| crystal | space group | system | method | remark | result | lab value |
|---|---|---|---|---|---|---|
| triclinic Sc3S4 | P-1 | phosphorus dopant on a sulfur site (4-fold site), 1 in 16 | HSE06 | - | substitution energy 1.54 eV | - |
| monoclinic TiTa2HfSe8 | Cm | - | r2SCAN+D3(BJ) | - | volume per atom 22.7 Å³ per atom | - |
| tetragonal In5PtZr | P4/mmm | silver dopant on an indium site (11-fold site), 1 in 20 | r²SCAN | - | mean density of states in a window of roughly ±0.4 eV centred on E_F 0.388 states/eV per atom | - |
| tetragonal RuLaGe3 | I4mm | arsenic dopant on a germanium site (5-fold site), 1 in 15 | PBEsol | - | mean density of states in a window of roughly ±0.4 eV centred on E_F 0.392 states/eV per atom | - |
| tetragonal AlIr2TiY | I-4m2 | neutral iridium-site vacancy, 25-atom cell | rVV10+SOC | - | mean density of states in a window of roughly ±0.4 eV centred on E_F 0.793 states/eV per atom | - |
| Sn4SbP2 | R-3m | (10-11) surface, 10.5 Å film | optB88-vdW | - | workfunction 4.62 eV | - |
| tetragonal NbZr4N4 | I4/m | - | HSEsol | - | calculated band gap 0.00 eV | - |
| monoclinic ordered InP0.375As0.625 | Cm | - | HSE06 | - | calculated largest E_g near the Fermi energy 0.712 eV; calculated ε(lowest unoccupied) − ε(highest occupied) 0.712 eV | - |
| trigonal Ga2In2SSe3 | P3m1 | neutral indium-site vacancy (next to 1 In and 3 Se), 32-atom cell | r2SCAN+D3(BJ) | - | mean outward NN displacement Δr around the defect 0.170 Å; largest displacement of a host atom 1.446 Å | - |
| monoclinic ordered CrSn1.5Si0.5 | C2 | - | PBEsol | not the ground state | magnetization M 0.66 μ_B/atom | - |
| monoclinic tritin tetroxide (Sn3O4) | P21/c | silicon dopant on a tin site (3-fold site), 1 in 12 | rVV10 | - | substitution energy -0.59 eV | - |
| tetragonal Al3Co4Ta | I4/mmm | (1 0 0) facet, 8.2 Å film | r²SCAN | - | calculated band gap 0.00 eV | - |
| HfTi2SiC4 | P3m1 | - | HSE06 | - | calculated E_g (direct) 1.544 eV | - |
| tetragonal In4Ag | I4/m | (1 1 0) facet, 14.6 Å film | mTASK | doubtful: the cells may differ in a second way, such as a distortion that only some of them made, so their differences needn't come from the stated change | workfunction 3.75 eV | - |
| plumboselite (Pb3SeO5) | - | atomically thin sheet, 1 layer | r²SCAN | - | VBM depth below vacuum 5.71 eV | - |
| monoclinic PtSeTe | C2/m | - | r²SCAN | - | mean density of states in a window of roughly ±0.2 eV centred on E_F 0.350 states/eV per atom | - |
| trigonal Al3AgCo | P3m1 | gallium dopant on an aluminum site (8-fold site), 1 in 18 | PET-OMAD-S (machine-learned potential) | - | substitution energy 0.17 eV | - |
| hexagonal V2SiN2S2 | P-6m2 | (11-20) facet, 4.5 Å film | PBEsol | - | surface formation energy 1.83 J m-2 | - |
| BaSr3Ni2H8 | Amm2 | - | PBEsol | - | m_e* 0.31 m_0 | - |
| cesium silver iron chloride double perovskite | - | - | r²SCAN | not the ground state | maximum spin magnetic moment on a single atom 4.035 μB | ordered moment = 3.5 μB (for Fe, 1.5 K, neutron powder diffraction) |
| GaAl2N2As | P3m1 | Hg substituting for Al (site 3 of 4), 1 in 16 | optB86b-vdW | doubtful: it includes the strain energy of another functional's geometry | substitution energy 3.42 eV | - |
| monoclinic VMgI4 | P2/m | - | r²SCAN | - | maximum spin magnetic moment on a single atom 2.558 μB | - |
| orthorhombic aluminum selenide (Al2Se3) | Imm2 | (1 1 0) facet, 10.9 Å film | GW (G0W0@r2SCAN) | - | calculated E_g (direct) 3.956 eV | bulk Al2Se3 (defect wurtzite, P63mc): band gap = 3.1 eV (300 K) |
| tetragonal Au2Sc3Mg | P4/mmm | (1 1 0) facet, 9.7 Å film | PBEsol | - | workfunction 3.85 eV | - |